We ran DFT-PBE on the (110) surface of PbSnTe2 in P4/mmm (19.4 Å film) and found that its ionisation energy is 4.30 eV.
We ran DFT-PBE on the (010) surface of TiSi in Cmmm (10.2 Å film) and found that its mean density of states in a window of roughly ±0.2 eV centred on EF is 0.709 states/eV per atom.
When EuF2 in Fm-3m is calculated with DFT-PBEsol (remark: doubtful), the mean density of states in a window of roughly ±0.4 eV centred on EF is 0.353 states/eV per atom and the DOS spin polarization near EF is 92.33 %.
When AgInSe2 (AISe) in P4/nmm is calculated with PET-MAD-S 1.6 (machine-learned potential) (remark: without LO-TO splitting), the ω_max(Γ) is 220 cm^-1. Experiment gives AgInSe2 (I-42d) a highest zone-centre phonon of 219 cm⁻¹ (single crystal, polarised far-infrared reflectivity at room temperature).
When a neutral V_Ta center (next to 8 Ta) in NbTa3 in Fm-3m (Ta-rich case, periodic cell with 32 atoms) is calculated with DFT-PBEsol, the defect formation enthalpy ΔHf is 3.12 eV.
We ran LDA (VWN) on α-tin(II) oxide and found that its calculated direct gap Eg,dir is 1.995 eV. In the lab, it shows a smallest direct gap of 2.27 eV.
When Ga12IrCo3 in Amm2 is calculated with DFT-PBEsol, the calculated band-gap energy is 0.00 eV.
We ran DFT-PBE on Al2PSb in Cm and found that its G_VRH is 36.38 GPa and its aggregate Young's modulus Y (VRH) is 91.58 GPa.
When a Cd_Al center in MoSi2-type Al2Os (biaxial ε∥ = -1.6% on (001), doping level 1/32) is calculated with DFT-PBEsol, the calculated widest band gap in the vicinity of the Fermi level is 0.243 eV and the calculated energy gap between occupied and unoccupied states is 0.000 eV.
When a nanosheet of SrH4O3 in Pmc21 (2-layer stack) is calculated with PBE+D3(BJ), the calculated direct gap Eg,dir is 4.157 eV.
When TiBrCl (100) in P4/nmm (film thickness 9.2 Å) is calculated with DFT-PBEsol, the maximum site-projected spin moment is 2.136 Bohr magnetons.
We ran PBE+D3 on the (100) surface of Cd2HgSSe2 in Imm2 (4.3 Å film) and found that its calculated direct gap Eg,dir is 1.613 eV.
When a Ge_P center in xenotime yttrium(III) phosphate (1 in every 6 substituted) is calculated with DFT-r2SCAN, the calculated widest band gap in the vicinity of the Fermi level is 6.241 eV and the calculated energy gap between occupied and unoccupied states is 0.000 eV. In experiments on undoped YPO4 (I41/amd), the optical gap is 8.55 eV (powder, 7 K, exciton peak in VUV luminescence excitation spectrum).
We ran MACE-MPA-0 (machine-learned potential) on Sc2Al3InN6 in P1 and found that its cell volume per atom is 12.6 A^3/atom.
We ran DFT-PBEsol on a Pb_Ga center (2-fold site) in Ga5Pd in I4/mcm (1 in every 20 substituted) and found that its mean density of states in a window of roughly ±0.4 eV centred on EF is 0.262 states/eV per atom.
When GeSi4C in P3m1 is calculated with DFT-PBE, the mean density of states in a window of roughly ±0.2 eV centred on EF is 0.058 states/eV per atom, the G_VRH is 68.12 GPa, the aggregate Young's modulus Y (VRH) is 165.6 GPa, the single-crystal elastic constant C11 is 182.9 GPa, the single-crystal elastic constant C12 is 49.51 GPa and the single-crystal elastic constant C13 is 44.05 GPa.
When the (001) surface of CaBi2 in Cmcm (9.1 Å film) is calculated with DFT-r2SCAN, the average nearest-neighbor distance ⟨dNN⟩ is 3.125 Å, the height difference between the highest and lowest nuclei in the film is 6.936 Å and the shortest interatomic distance is 3.013 Å.
When Hg5S4Te in I-4m2 is calculated with PET-MAD-S 1.6 (machine-learned potential), the heat of formation is -0.21 eV per atom.
When ScSn2SbSe5 in P3m1 is calculated with PET-OMat-S (machine-learned potential) (remark: doubtful: it includes the strain energy of another functional's geometry), the heat of formation is -0.70 eV per atom.
When KTiPBr in R3m is calculated with PET-OMat-S (machine-learned potential), the single-crystal elastic constant C44 is 17.02 GPa, the Poisson's ratio (Voigt–Reuss–Hill average) is 0.296, the aggregate compressional wave velocity VP is 4.169 km/s, the transverse elastic wave velocity in the polycrystal is 2.245 km/s and the Debye temperature from elastic wave velocities is 255.0 K.
When Hf2CN in P4/mmm is calculated with CHGNet 0.3.0 (machine-learned potential), the K0 is 287 GPa.
We ran GFN1-xTB (tight binding) on AlIn4P5 in R3m and found that its single-crystal elastic constant C44 is 23.89 GPa, its Poisson's ratio (Voigt–Reuss–Hill average) is 0.325 and its empirically predicted hardness HV is 4.042 GPa.
When the (001) surface of rock-salt NaF in Fm-3m (9.4 Å film) is calculated with PW91, the surface energy is 0.27 J/m^2.
When a nanosheet of FeSe (iron monoselenide) in P4/nmm (4-layer stack) is calculated with DFT (LDA) (remark: doubtful), the mean density of states in a window of roughly ±0.2 eV centred on EF is 0.742 states/eV per atom.
We ran DFT-PBE on Pt2YKP2 in Pmm2 and found that its mean density of states in a window of roughly ±0.4 eV centred on EF is 0.445 states/eV per atom.
We ran RPBE on Ti7C2N5 (001) in C2/m (film thickness 13.2 Å) and found that its mean density of states in a window of roughly ±0.2 eV centred on EF is 0.355 states/eV per atom.
When Pb3S2Se (11-20) in P-3m1 (film thickness 8.4 Å) is calculated with PET-OMat-S (machine-learned potential), the surface energy is 0.24 J/m^2.
When a Se_As center in rock-salt aluminium arsenide in Fm-3m (1 in every 27 substituted) is calculated with LAK (remark: doubtful), the mean density of states in a window of roughly ±0.4 eV centred on EF is 0.259 states/eV per atom.
When a neutral Al-on-In antisite in Sc3AlIn2N6 in P31m (36-atom cell) is calculated with DFT-r2SCAN, the average displacement of first-nearest-neighbor atoms away from the defect site is -0.213 Å and the largest displacement of a host atom is 0.232 Å.
When Al3Ga (010) in C2/m (film thickness 5.8 Å) is calculated with DFT-PBE, the mean density of states in a window of roughly ±0.2 eV centred on EF is 0.443 states/eV per atom.
We ran MACE-MPA-0 (machine-learned potential) on a neutral V_Cd center (site 3 of 3) in ZnCdS2 in Pm (24-atom supercell, elemental reference states) and found that its defect formation enthalpy ΔHf is 3.05 eV.
We ran DFT-r2SCAN on B4N3As in Pmm2 and found that its cell parameter a is 2.775 Å, its b lattice parameter is 5.631 Å and its unit cell dimension c is 3.911 Å.